Calculated properties

formula; space group; case; observed; theory; remark; calculated energy band gap [eV]
Au3Hf; R-3m; -; -; optB88-vdW; -; 0.00
Ga5P3Se3; Pmm2; -; -; DD-r2SCANH; -; 1.75
ordered CaGa0.5Al0.5; R3m; -; -; HISS; -; 0.00
MnGaSn; I4mm; +1.5% biaxial strain in the (001) plane, other dimensions held; -; LAK; -; 0.00
CaSiSeO6; P312; -; -; evGW0@PBEsol; -; 6.17
NbVSiGe; Pmm2; -; -; HSE03; -; 0.00
zinc-blende CdTe; F-43m; -; band gap 1.43 eV (zincblende, 298 K); hybrid DFT (HSE06); -; 1.52
Mn2FeC6As6; P-31m; -; -; DFT (r2SCAN); -; 0.27
MoP; P-6m2; (11-20)-plane biaxial strain: +2%; unstrained MoP (P-6m2): band gap 0 eV (a metal, no gap); HISS; -; 0.00
MgZn3O4; P-43m; -1.5% uniaxial strain along [001]; MgZn3O4 (alloy, P63mc): band gap 3.83 eV (film, optical absorption); DFT-PBEsol; -; 1.25
BaSr3Cd4In4; Pm; -; -; DFT-PBEsol; -; 0.00
WNb; Fd-3m; -; -; PBEsol+DMFT; -; 0.00
ordered CdS0.2Se0.6Te0.2; R3m; under 4 GPa pressure; -; hybrid DFT (HSE06); -; 0.93
PtCuRh4Sc2B2; I4/mmm; -; -; hybrid DFT (HSE06); -; 0.00
ordered AgGaSe0.5S0.5Te; C2; -; -; DSH; -; 1.75
TiNbS3Te; P3m1; -; -; MS-B86bl; -; 0.00
FeCa2O3; P-3m1; -; -; optB88-vdW; doubtful: the gap is so narrow that the bands may be crossed or inverted; 0.13
K2MoOBr5; I4mm; -; -; hybrid DFT (HSE06); -; 2.38
Ru2Nb2CN3; P2/m; -; -; AM05; -; 0.00
VPb2I6; C2/m; -; -; PBEsol+DMFT; -; 2.23
ordered Ba0.5Ca0.5; Pmmn; -; -; HSE12s; -; 0.00
ordered WSe1.5Te0.5; P3m1; -; -; GW (G0W0@PBEsol); -; 1.19
Rh6MgSi4; P-6m2; -; -; hybrid DFT (HSE06); -; 0.00
AlW2Nb3; P4/mmm; constrained to the V3W2Al lattice; -; hybrid DFT (HSE06); -; 0.00
Bi2Ba2O2TeS2; C2/m; -; -; HSE12s; -; 2.09
ZnSr2O2Br2; C2/m; constrained to the Sr2ZnO2I2 lattice; -; AM05; -; 3.47
ordered CdAs1.5P0.5; C2; -; -; hybrid DFT (HSE06); -; 1.09
Se; P42/mnm; -; Se (P3121): band gap 1.8 eV (0 K); rVV10; -; 0.00
SrBeSbH; P3m1; -1.5% uniaxial strain along [0001]; -; DFT (LDA); -; 1.36
Sn2Ge2RuP4; P1; -; -; DFT (r2SCAN); -; 0.79
TiMo3Si2C6; P3m1; +1.5% uniaxial strain along [0001]; -; DFT (LDA); -; 0.00
ZrLi2Rb2Te4; C222; -; -; rSCAN; -; 1.90